DFT results

hexagonal RuZrSi [P-62m, #189] (+1% isotropic strain within the (11-20) plane) was studied in r2SCAN, where its unit-cell parameter a equals 6.718 Å, its cell length c equals 3.734 Å, its density equals 7.589 g/cm3, its average nearest-neighbor distance ⟨dNN⟩ equals 2.585 Å, its shortest Zr–neighbor distance in the first coordination shell equals 2.741 Å and its longest Zr–X distance (X = first-shell neighbor) equals 3.075 Å. When unstrained RuZrSi (P-62m) is measured, a = 6.684, c = 3.672 Å.
Within LDA, cubic HgTe is found to have a unit-cell parameter a of 6.435 Å, a density of 8.179 g/cm3 and an average nearest-neighbor distance ⟨dNN⟩ of 2.787 Å. In the lab, it shows a = 6.453 Å and a density of 8.079 g/cm³ (single crystal, 290 K).
A nanosheet of SnVSe4 was studied in PBEsol, where its unit-cell parameter a equals 3.476 Å, its cell length b equals 6.578 Å, its average nearest-neighbor distance ⟨dNN⟩ equals 2.522 Å and its z_max − z_min of the atomic positions equals 3.120 Å.
Within PBEsol, CdZnS2 [P63mc] is found to have a unit-cell parameter a of 3.938 Å, a cell length c of 13.06 Å, a density of 4.580 g/cm3, an average nearest-neighbor distance ⟨dNN⟩ of 2.373 Å, a shortest S–neighbor distance in the first coordination shell of 2.314 Å and a longest S–X distance (X = first-shell neighbor) of 2.512 Å.